LDA gives Ta2Mo [Cmcm, no. 63] a DOS within ~0.2 eV of EF of 0.830 states/eV per atom. r2SCAN gives Ba4Pd4Te3Se [Imm2] (+2% biaxial strain in the (010) plane) a unit-cell edge length a of 4.773 Å, a lattice parameter b of 17.75 Å, a lattice parameter c of 8.271 Å, a density ρ of 6.810 g/cm^3, a mean nearest-neighbor separation of 2.978 Å and a shortest Te–neighbor distance in the first coordination shell of 2.757 Å. HSE06 predicts that Ti3Mo2Pt [P4/mmm, no. 123] (remark: without LO-TO splitting) has a highest optical phonon frequency at Γ of 300 cm^-1. PBEsol gives PtZnAgSb [F-43m, no. 216] a lowest zone-center optical phonon frequency (negative if imaginary) of 37.02 cm^-1. r2SCAN+rVV10 gives Ge2BiNbO6 [R3, no. 146] a heat of formation of -1.70 eV per atom. optB88-vdW gives sodium ozonide [P21, no. 4] an average volume per atom of 13.4 Å³ per atom. In the lab, NaO3 (Imm2) shows a volume of 13.33 Å³/atom (diffraction). LDA gives TiNiGe [Pnma, no. 62] an average volume per atom of 13.1 Å³ per atom. r2SCAN gives Co2Pt8ZnCd [I4/mmm] an average volume per atom of 14.7 Å³ per atom.